Computed values

La2YMg [Pmmm] was studied in DFT (r2SCAN), where its density of states within about 0.2 eV of the Fermi level equals 1.182 states/eV per atom, its mean Fermi velocity equals 2.545 10⁵ m/s, its Drude plasma energy (mean over directions) equals 3.126 eV and its resistivity times mean free path, ρλ (mean over directions) equals 17.83 10⁻¹⁶ Ω m².
Within hybrid DFT (HSE06), SrCaCd2Sn2 [P3m1, no. 156] is found to have a calculated band gap of 0.0 eV.
Within hybrid DFT (HSE06), V10InGa [C2/m, no. 12] (under biaxial strain of +1% in the (100) plane) is found to have a calculated band gap of 0.0 eV.
Within DD-RSH-CAM, Ba2Nb2O7 [C2/m, no. 12] is found to have a calculated smallest direct gap of 7.718 eV.
LaPbSbO6 [P312] (+1% biaxial strain in the (11-20) plane) was studied in DFT (r2SCAN) (remark: without LO-TO splitting), where its top optical phonon equals 651 cm⁻¹.
TaTiRu3 [Cmcm] was studied in MS-PBEl, where its density of states within about 0.2 eV of the Fermi level equals 0.416 states/eV per atom.
Within DFT (r2SCAN), Sr2ZnSbBi [Pmmn] is found to have a density of 5.741 g/cm³, a mean distance to the nearest neighbour of 2.942 Å, a lattice constant a of 4.677 Å, a lattice constant b of 8.620 Å, a lattice constant c of 8.198 Å and a mean distance from the Sb site to its first shell of neighbours of 2.610 Å.
InGa3PSb3 [P3m1, no. 156] (uniaxial strain ∥ [1-100]: -1%) was studied in hybrid DFT (HSE06), where its energy relative to the unstrained cell equals 0.677 meV/atom and its uniaxial stress, positive in tension equals -0.804 GPa.
AlGe2Sb [I-42d, no. 122] was studied in optB88-vdW, where its calculated smallest direct gap equals 0.174 eV.
TaNi [P4/nmm] was studied in DFT (PBEsol), where its volume equals 14 Å³ per atom.
Within SevenNet-0 (machine-learned potential), AgBiO3 [C2/m, no. 12] is found to have an energy of formation of -0.6 eV per atom.
Within N12, GaNbO4 [F-43m, no. 216] (uniaxial strain ∥ [110]: -0.75%) (remark: without LO-TO splitting) is found to have a top optical phonon of 1021 cm⁻¹.
AuCuIn2O4 [P-6m2, no. 187] was studied in LDA+U, where its calculated band gap equals 0.0 eV.
ZrNbSiC [P63mc, no. 186] was studied in PBEsol+DMFT, where its largest lasting moment of a d shell in the paramagnet equals 0.113 μB, its largest instantaneous moment of a d shell equals 1.695 μB and its mass enhancement of the quasiparticles equals 1.052.
Within PET-MAD-S 1.6+D3(BJ) (machine-learned potential), white P [P-1, no. 2] (at p = 1 GPa) is found to have a volume of 24 Å³ per atom. Experiment gives P (P-1) at ambient pressure a volume of 26.47 Å³/atom (158 K, diffraction).
HgTl2PbCl4 [C2/m, no. 12] was studied in QSGW, where its calculated smallest direct gap equals 4.375 eV.
Within DD-r²SCANH, Ag2ZnSiSSe3 [Cm, no. 8] is found to have a calculated smallest direct gap of 1.934 eV.
Within DFT (r2SCAN), Sc2Te2S [C2/c, no. 15] is found to have a highest zone-centre vibration of the computed cell of 296.2 cm⁻¹ and an energy of mixing from Sc2S3 and Sc2Te3 in the C2/c structure of 66.17 meV/atom.
Within Stillinger-Weber (force field), Cd6SeS3Te2 [C2, no. 5] (+2.4% shear deformation between [100] and [010]) is found to have an energy relative to the unstrained cell of 1.746 meV/atom and a shear stress of 0.833 GPa.
Ca2Cu2PAs [P-6m2, no. 187] was studied in DFT (PBEsol), where its density of states within about 0.2 eV of the Fermi level equals 0.164 states/eV per atom.
ScGaCO [P63mc] was studied in DFT (LDA), where its volume equals 12 Å³ per atom.
Na2ThAs2 [P-3m1, no. 164] (under biaxial strain of +2.4% in the (11-20) plane) was studied in PET-OMat-S (machine-learned potential), where its lowest optical phonon at the zone centre (negative if imaginary) equals 89.28 cm⁻¹.
HfSi2 [P6422] was studied in DFT (PBEsol), where its resistivity at 300 K equals 16 μΩ cm. Experimentally, HfSi2 (Cmcm) has a resistivity of 45 μΩ cm (single crystal, high-purity bulk).
Within GW (G₀W₀@r²SCAN), In2Ga4PAs5 [Pmm2, no. 25] is found to have a calculated band gap of 1.1 eV.
Ca2LaTaO6 [R-3, no. 148] (under biaxial strain of +0.8% in the (0001) plane) was studied in MACE-MPA-0 (machine-learned potential), where its energy relative to the unstrained cell equals 1.667 meV/atom and its mean in-plane stress, positive in tension equals 2.215 GPa.
Zr4PdAu [P4/mmm, no. 123] was studied in DFT (PBEsol), where its energy of formation equals -0.5 eV per atom.
Within DFT (PBEsol), PbBiF5 [C2/c] is found to have a shear modulus (Hill average) of 15.08 GPa, a Young's modulus (Hill average) of 40.65 GPa, a Poisson's ratio (Hill average) of 0.348, a longitudinal speed of sound in a polycrystal of 3.341 km/s and a transverse speed of sound in a polycrystal of 1.614 km/s.
Ga3BP4 [R3m] (-2% uniaxial strain along [0001]) was studied in evGW@r²SCAN, where its calculated band gap equals 1.7 eV.
Zn3CdO2S2 [C2, no. 5] (+3% biaxial strain parallel to (001), zero out-of-plane strain) was studied in r²SCAN+D4 (remark: doubtful), where its mean electronic relative permittivity equals 5.482 and its long-wavelength refractive index (mean over directions) equals 2.341.
Be3CdSeTe3 [R3m, no. 160] (in the unit cell of Be3ZnSeTe3) was studied in DD-RSH-CAM, where its calculated band gap equals 2.0 eV.
Within hybrid DFT (HSE06), ε-Ti2N (uniaxial strain ∥ [110]: -1.5%) is found to have a density of states within about 0.2 eV of the Fermi level of 0.346 states/eV per atom, an energy relative to the unstrained cell of 3.452 meV/atom and a uniaxial stress, positive in tension of -6.304 GPa.
CaAs3 [C2/m, no. 12] was studied in PET-MAD-S 1.6 (machine-learned potential), where its volume equals 23 Å³ per atom. In the lab, CaAs3 (P-1) shows a volume of 22.86 Å³/atom (diffraction).